Calculated properties

| compound | space group | system | method | remark | result | measured |
|---|---|---|---|---|---|---|
| Zn4Ag3MgBa2 | #115 | neutral Ag on the Zn site (Ag_Zn) (site 2 of 3), 30-atom cell | DFT-LDA | - | density of states within about 0.4 eV of the Fermi energy 0.528 states/eV per atom | - |
| CdAgLaP2 | #156 | Ni replacing Ag (Ni_Ag), 1 in 9 | SCAN+rVV10 | - | calculated widest band gap in the vicinity of the Fermi level 0.458 eV; calculated E_gap (HOMO-LUMO) 0.000 eV | - |
| (110) Cu2FeSc8 surface | #12 | 13.4 Å film | BEEF-vdW | - | density of states within about 0.2 eV of the Fermi energy 1.084 states/eV per atom | - |
| CuBC4N4 | #215 | Se replacing N (Se_N), 12.5% Se | r²SCAN | - | total magnetization of the cell 1 μB; largest local spin magnetic moment μ_spin 0.379 μB | - |
| AlPtCa | #57 | neutral Pt on the Ca site (Pt_Ca), 24-atom cell, from the pure elements | GGA-PBEsol | - | ΔEf 1.18 eV | - |
| SrHfO3 | Cmcm | Ca substituting for Sr (4-fold site), 1 in 8 | HSE | - | unit cell dimension a 8.113 Å; b-axis length 8.185 Å; length of lattice vector c 8.174 Å; ⟨d⟩ from the doped site to its 4 NNs 2.406 Å; relative change in volume per atom -0.800 % | - |
| (100) GaIn3P4 surface | #121 | 5.8 Å film | HSE | - | calculated smallest direct gap 1.577 eV | In0.75Ga0.25P (P63mc): band gap = 1.6 eV (nanostructure, 10 K, photoluminescence assigned to band-to-band emission) |
| Ni2MgO4 | #12 | neutral F in an interstitial position (F_i), 28-atom cell | PBEsol+DMFT | - | max. long-lived d moment (PM state) 1.649 μB; largest instantaneous d-shell magnetic moment 1.755 μB | - |
| (010) Al4CuRu4Nb surface | #38 | 6.3 Å film | BEEF-vdW | - | work function Φ 4.87 eV | - |
| AlCuTe2 | #122 | W replacing Cu (W_Cu), 1 in 8 | HSE | - | total magnetization of the cell 1 μB; largest local spin magnetic moment μ_spin 0.470 μB | - |
| Ag2Cu2In | R-3m | - | PET-OMat-S (machine-learned potential) | - | mean atomic volume 16.9 Å3/atom | - |
| Mo2GaC MAX phase | P63/mmc | Sn substituting for Mo, 1 in 16 | r²SCAN+SOC | - | density of states within about 0.4 eV of the Fermi energy 0.573 states/eV per atom | - |
| (100) PtIrCaSi2 surface | #129 | 8.2 Å film | HSE | - | calculated E_gap 0.00 eV | - |
| (110) CoMoGe4 surface | #26 | 9.5 Å film | r²SCAN | - | mean nearest-neighbour (NN) spacing 2.458 Å; vertical distance between the film's topmost and bottommost nuclei 8.765 Å; closest atom–atom distance 2.312 Å | - |
| Cu2PbCaAs2F2 | #74 | - | HSE | - | density of states within about 0.4 eV of the Fermi energy 0.300 states/eV per atom; mixing enthalpy with respect to P4/nmm CaCuAsF and P4/nmm PbCuAsF -3.579 meV per atom | - |
| La3Pd2CuIn3 | P31m | neutral Cu-on-In antisite, 27-atom cell | r²SCAN | - | density of states within about 0.4 eV of the Fermi energy 0.586 states/eV per atom | - |
| In3Ga2P3Sb2 | Cm | - | HSE | - | E_f -0.28 eV atom⁻¹ | - |
| (110) Ni4Pt2Co3 surface | #12 | 9.7 Å film | r²SCAN | - | work function Φ 4.68 eV | - |
| Pt6Sr2BSb | #166 | C replacing B (C_B), 1 in 4 | BEEF-vdW | - | substitution energy E_sub 1.85 eV | - |
| FePtNi5 | R3m | - | PBEsol+DMFT | - | max. long-lived d moment (PM state) 2.145 μB; largest instantaneous d-shell magnetic moment 2.548 μB | - |
| Ni3Pt2Co2 | #12 | neutral C in an interstitial position (C_i), 28-atom cell, from the pure elements | PET-OMat-S (machine-learned potential) | - | ΔEf 1.19 eV | - |
| In4AuPdSr2 | #38 | Ni replacing Pd (Ni_Pd), 1 in 4 | r²SCAN | - | substitution energy E_sub 1.22 eV | - |
| MgAg2TiS4 | I-4 | - | GGA-PBEsol | doubtful | me* 1.08 m₀ | - |
| Ba2SO5 | C2 | - | HSE | - | average O nearest-neighbor distance 1.497 Å; average S nearest-neighbor distance 1.583 Å | - |